Computed values

| formula | symmetry | system | measured | method | remark | result |
|---|---|---|---|---|---|---|
| Cd4GeTe5 | R-3m | in the Cd4SnTe5 lattice | - | PBEsol | - | density of states within about 0.2 eV of the Fermi level 0.307 states/eV per atom |
| VAu | P4/mmm | - | - | WC | - | volume 15.0 Å³ per atom |
| carbon dioxide | Fm-3m | P = 4 GPa | CO2 (Pa-3) at ambient pressure: volume = 14.82 Å³/atom (150 K, diffraction) | r2SCAN+rVV10 | - | volume 7.2 Å³ per atom |
| Li2InBS4 | I-4 | - | - | PET-OMAD-S (machine-learned potential) | - | volume 18.5 Å³ per atom |
| ZrTa3C4 | C2/m | -0.8% strain applied along the [100] axis | - | vdW-DF-cx | - | density of states within about 0.2 eV of the Fermi level 0.299 states/eV per atom |
| CaMn2Bi2 | P-3m1 | - | - | PBEsol | not the ground state; doubtful | net magnetic moment 1.68 μB per atom |
| molybdenum(IV) telluride | P-6m2 | P = 2 GPa | MoTe2 (2H) at ambient pressure: band gap = 1.0 eV (indirect) | GW (G₀W₀@PBEsol) | - | computed band gap 0.92 eV |
| C14H18Br2At2N2 | P-1 | -1.5% strain applied along the [100] axis | - | HSE06 | - | computed band gap 3.55 eV |